Q: What does HSE06 give for the CaF$_4$Mg (1 1 0) surface in C2/c (d$_{slab}$ = 9.6 Å)?
A: The average nearest-neighbor distance is 1.995 Å, the z$_{max}$ − z$_{min}$ of the slab's atomic positions is 8.849 Å and the shortest nearest-neighbor distance is 1.922 Å.

Q: What does PBEsol give for Bi$_2$ClEuO$_4$ in P4/mmm?
A: The lattice constant a is 3.872 Å and the unit-cell edge length c is 8.900 Å.
Experiment gives it a = 3.881, c = 8.933 Å (diffraction).

Task: estimate the LDA result for AlIn$_2$N$_2$P in Imm2.
Answer: calculated band gap E$_g$ 0.00 eV

Task: estimate the LDA result for CaGeZn in P6$_3$/mmc.
Answer: electronic DOS in a window of about ±0.4 eV centered on the Fermi energy 0.251 states/eV per atom

Task: estimate the PET-OMat-S (machine-learned potential) result for SrAu4CuGa2 in R-3m.
Answer: mean atomic volume 20.1 Å³/atom

Task: estimate the PBEsol result for the LaSnZr$_2$ (0 0 1) surface in Cmcm (d$_{slab}$ = 8.8 Å).
Answer: surface energy 1.42 J/m²

Task: estimate the MACE-MPA-0 (machine-learned potential) result for Mg3Ge2 in P43212 (remark: doubtful: it relaxed to a cell whose proportions differ from the given one's by over 8%).
Answer: E$_f$ -0.13 eV/atom

Task: estimate the r2SCAN+rVV10 result for substitutional Hg on the Al site (site 5 of 5) in Al$_5$CoNi$_3$Pt in P4mm (1 of 20 replaced).
Answer: electronic DOS in a window of about ±0.4 eV centered on the Fermi energy 0.448 states/eV per atom

Q: What does r2SCAN+SOC give for a neutral F vacancy defect (site 3 of 3) in F$_8$InPd$_2$ in C2/m (vs. pure elements, 33 atoms/cell) (remark: doubtful: it includes the strain energy of another functional's geometry)?
A: The defect formation energy is 2.98 eV.

Task: estimate the PBEsol result for the (110) surface of Ba5Mg in P4/mmm (12.3 Å film).
Answer: electronic DOS in a window of about ±0.2 eV centered on the Fermi energy 1.667 states/eV per atom

Q: What does PBEsol give for the (100) surface of BaPtZn3 in I4mm (6.6 Å film)?
A: The surface energy is 0.82 J/m².

Task: estimate the r²SCAN result for substitutional Zn on the Al site (site 4 of 5) in AgAl$_7$La$_2$ in P4mm (1 of 28 replaced).
Answer: lattice constant a 4.350 Å, unit-cell edge length c 11.12 Å, ⟨d⟩ from the doped site to its 4 NNs 2.607 Å and ΔV$_{atom}$/V$_{atom}$ -0.343 %

Task: estimate the PET-OMat-S (machine-learned potential) result for neutral antisite Ge on the Hf sublattice in GeHf$_2$Sb in P6$_3$/mmc (vs. pure elements, 32 atoms/cell).
Answer: defect formation energy 2.68 eV

Task: estimate the LDA result for the Ga$_5$N$_2$P$_3$ (1 0 0) surface in Imm2 (d$_{slab}$ = 5.4 Å).
Answer: VBM depth below vacuum 5.36 eV

Task: estimate the HSE06 result for IrNb$_2$Ta$_2$ in Fmmm.
Answer: calculated band gap E$_g$ 0.00 eV

Q: What does PET-MAD-S 1.6 (machine-learned potential) give for AlGa$_2$N$_4$Sc in Pm?
A: The bulk modulus B is 178 GPa.

Task: estimate the r2SCANh result for Hg substituting for Cd in MgCdSi2P4 in I-4 (1 in 4).
Answer: calculated widest gap in the density of states around E$_F$ 2.224 eV and calculated E$_{LUMO}$ − E$_{HOMO}$ 2.224 eV

Q: What does HSE06 give for CsO$_6$Te$_2$ in Fd$\bar{3}$m?
A: The electronic DOS in a window of about ±0.4 eV centered on the Fermi energy is 0.046 states/eV per atom.

Q: What does MACE-MPA-0 (machine-learned potential) give for La2Pd4P3 in I-4m2?
A: The bulk modulus B is 110 GPa.

Task: estimate the PBEsol result for Cd substituting for Ir in Sr4IrO6 in R-3c (1 in 4).
Answer: M$_{tot}$ per cell 5 Bohr magnetons and maximum site-projected spin moment 0.769 Bohr magnetons

Task: estimate the HISS result for a thin (0001)-oriented layer of Nb$_5$Ta$_2$ (thickness ≈ 13 Å, indexed as {111} in the underlying cubic cell, Ti substituted for the outermost Ta).
Answer: electronic DOS in a window of about ±0.2 eV centered on the Fermi energy 0.936 states/eV per atom

Q: What does WC give for the CoFe$_2$Ni$_3$ (0 1 0) surface in Cmmm (d$_{slab}$ = 15.7 Å)?
A: The electronic DOS in a window of about ±0.2 eV centered on the Fermi energy is 0.818 states/eV per atom, the spin polarization P close to the Fermi level is -61.69 % and the maximum site-projected spin moment is 3.076 Bohr magnetons.

Task: estimate the LDA result for the B$_2$Cr$_3$ (1 0 1) surface in P4/mbm (d$_{slab}$ = 7.6 Å) (remark: doubtful: the cells may be in different spin or electronic states, so their differences needn't come from the stated change).
Answer: WF 4.13 eV

Q: What does r²SCAN give for SnGe3C4 in Cm?
A: The ρ is 4.497 g/cc, the average nearest-neighbor distance is 1.684 Å, the lattice constant a is 8.359 Å, the cell length b is 6.713 Å, the unit-cell edge length c is 5.488 Å and the β (conventional cell) is 112.7 degrees.

Task: estimate the PBEsol result for substitutional Pb on the Ti site in Au$_4$Ti in C2/m (1 of 6 replaced).
Answer: energy of substitution 2.13 eV

Q: What does r²SCAN give for the Cl$_2$HgO$_2$Pb$_2$ (1 1 0) surface in C2/m (d$_{slab}$ = 7.3 Å)?
A: The surface energy is 0.32 J/m².

Task: estimate the r²SCAN result for CuO$_2$Rb$_5$Te in P4/mmm.
Answer: onset energy of strong light absorption (abs. coeff. 10/μm) 2.833 eV, R at 589 nm 11.67 %, RI at 589 nm 2.038, absorption index k at 589 nm 0.003, RI at 193 nm 1.354 and absorption index k at 193 nm 1.113

Q: What does PBEsol give for niningerite (magnesium sulphide)?
A: The mean atomic volume is 17.4 Å³/atom.
Experimentally, it has a volume of 17.61 Å³/atom (diffraction).

Task: estimate the SevenNet-l3i5 (machine-learned potential) result for BaPdSn in P2$_1$3.
Answer: E$_f$ -0.72 eV/atom

Q: What does HISS give for Bi$_2$GeZr$_6$ in P$\bar{6}$2m?
A: The electronic DOS in a window of about ±0.2 eV centered on the Fermi energy is 0.276 states/eV per atom.

Q: What does r²SCAN give for substitutional Lu on the Sc site (4-fold site) in C$_2$CrSc$_2$ in C2/m (1 of 12 replaced)?
A: The lattice constant a is 10.26 Å, the cell length b is 4.714 Å, the unit-cell edge length c is 6.253 Å, the ⟨d⟩ from the doped site to its 4 NNs is 2.383 Å and the ΔV$_{atom}$/V$_{atom}$ is 0.917 %.

Q: What does HSE12s give for the Cs$_2$PdS$_2$ (0 1 0) surface in Immm (d$_{slab}$ = 14.7 Å)?
A: The E$_{vac}$ − E$_{CBM}$ is 2.49 eV.